DFT results

| formula | space group | case | functional | remark | result | experiment |
|---|---|---|---|---|---|---|
| ScIn3N4 | Pm-3m | - | r2SCAN meta-GGA | - | bulk modulus B 194 GPa | - |
| (1 0 0)-oriented rutile HfO2 surface | - | 12.0 Å thick | DFT (PBE) | - | calculated energy gap 4.05 eV | HfO2 (phase not stated): band gap = 5.6 eV (approximate, gate dielectric) |
| Hf2PbSi | Pmn21 | (100) surface, 5.9 Å film | HSE06 hybrid DFT | - | workfunction 4.13 eV | - |
| RuVO4 | Cmmm | (010) surface, 6.6 Å film | DFT-LDA | - | workfunction 6.42 eV | - |
| (0 1 0)-oriented TaNbAsP surface | Imm2 | 8.5 Å thick | DFT (PBEsol) | - | workfunction 4.68 eV | - |
| Au2AgSn | Cmcm | (001) surface, 4.9 Å film | DFT-LDA | - | workfunction 4.87 eV | - |
| CoMg4O5 | Immm | - | DFT-LDA | doubtful | DOS within ~0.4 eV of EF 0.304 states/eV per atom; spin polarisation near the Fermi level -86.62 % | - |
| GeSi3C3Sn | Pm | - | DFT-LDA | - | volume per atom 13.5 Å³/atom | - |
| L10 CoNi | P4/mmm | (110) surface, 10.3 Å film | DFT-LDA | - | magnetic moment 1.19 μB/atom | - |
| (1 1 0)-oriented ZrTiN2 surface | P4/mmm | 11.1 Å thick | DFT (PBEsol) | - | DOS within ~0.2 eV of EF 0.420 states/eV per atom | - |
| (1 1 0)-oriented zinc-blende CdSe surface | - | 12.9 Å thick | DFT (PBEsol) | - | E_vac − E_VBM 5.68 eV | CdSe (phase not stated): ionisation energy = 6.62 eV (single crystal, (110) face, 1x1 surface) |
| Ga2PAs | Cm | - | GFN1-xTB (tight binding) | - | volume per atom 23.2 Å³/atom | - |
| HfSn4S10 | C2/m | 2D slab, 1L | optB88-vdW | doubtful: the k-mesh, or the interpolation on it, may be too coarse | CBM depth below vacuum 5.92 eV | - |
| (10-10)-oriented RuNiSi surface | P-62m | 17.3 Å thick | DFT (PBEsol) | - | DOS within ~0.2 eV of EF 1.051 states/eV per atom | - |
| Sc3In2GaN6 | C2 | - | PET-OMat-S+D3(BJ) (machine-learned potential) | - | bulk modulus B 191 GPa | - |
| In3Al2GaSb6 | C2 | - | DFT (PBEsol) | doubtful: the gap is so narrow that the bands may be inverted | harmonic average of the effective mass of holes over crystal directions 0.042 m_e | - |
| SnO | Pmn21 | 2D slab, 2-layer stack | r2SCAN+D3(BJ) | - | average nearest-neighbour interatomic distance 2.121 angstrom; distance between the outermost atomic planes 8.464 angstrom; average layer-to-layer distance 5.817 angstrom | - |
| (1 0 0)-oriented YAgTe2 surface | P-421m | 13.8 Å thick | DFT (PBEsol) | - | average nearest-neighbour interatomic distance 2.821 angstrom; extent of the slab's atomic coordinates along the surface normal 13.91 angstrom; shortest interatomic distance 2.688 angstrom | - |
| Li | - | (110)-oriented film, thickness ~11 Å, Mg replacing the outermost Li atoms | DFT (PBE) | - | workfunction 3.53 eV | - |
| WMoSe4 | Pmmn | - | optB88-vdW | - | volume per atom 21.6 Å³/atom | - |
| Cu4TiP2As2 | P4/mmm | neutral P-site vacancy (V_P) (8-fold site), 36-atom supercell, elemental reference states | r2SCAN meta-GGA | doubtful: it includes the strain energy of another functional's geometry | formation enthalpy 0.03 eV | - |
| WMo3S8 | Pmm2 | neutral S vacancy (site 2 of 4), 24-atom cell | PBE+D3(BJ) | - | mean radial shift ⟨Δr⟩ of the defect's first neighbours (negative if inward) -0.026 angstrom; largest displacement of a host atom 0.039 angstrom | - |
| (11-20)-oriented GaN surface | R-3m | 4.7 Å thick | DFT (PBEsol) | - | average nearest-neighbour interatomic distance 1.658 angstrom; extent of the slab's atomic coordinates along the surface normal 3.256 angstrom; shortest interatomic distance 1.296 angstrom | - |
| SiO2 | P21 | - | non-SCC DFTB (tight binding) | - | volume per atom 13.9 Å³/atom | SiO2 (P3121): volume = 12.58 Å³/atom (diffraction) |
| Ru2CoNi | Pmmm | - | DFT (PBE) | doubtful | magnetic moment 0.30 μB/atom | - |
| Hg3B2O6 | R-3c | - | PBE+D3(BJ) | doubtful | harmonic average of the effective mass of holes over crystal directions 3.876 m_e | - |
| Au3NbSeS3 | R3m | - | PET-OMAD-S (machine-learned potential) | - | volume per atom 25.8 Å³/atom | - |
| (0 0 1)-oriented LiNbO3 surface | C2/c | 14.7 Å thick | r2SCAN meta-GGA | - | average nearest-neighbour interatomic distance 1.882 angstrom; extent of the slab's atomic coordinates along the surface normal 16.04 angstrom; shortest interatomic distance 1.745 angstrom | - |
| Al3P2As | P3m1 | Ge substituting for As, 1 in 4 | PBE+D3(BJ) | doubtful: it includes the strain energy of another functional's geometry | substitutional energy 1.78 eV | - |
| Bi2Br3I3 | Cm | sheet, 2 layers | DFT-LDA | doubtful | E_vac − E_VBM 6.66 eV | - |
| In2PSb | P3m1 | - | PET-OMAD-S (machine-learned potential) | - | single-crystal elastic constant C44 17.12 GPa | - |
| (1 0 0)-oriented VRuN surface | I-4m2 | 10.1 Å thick | DFT (PBE) | - | DOS within ~0.2 eV of EF 0.708 states/eV per atom | - |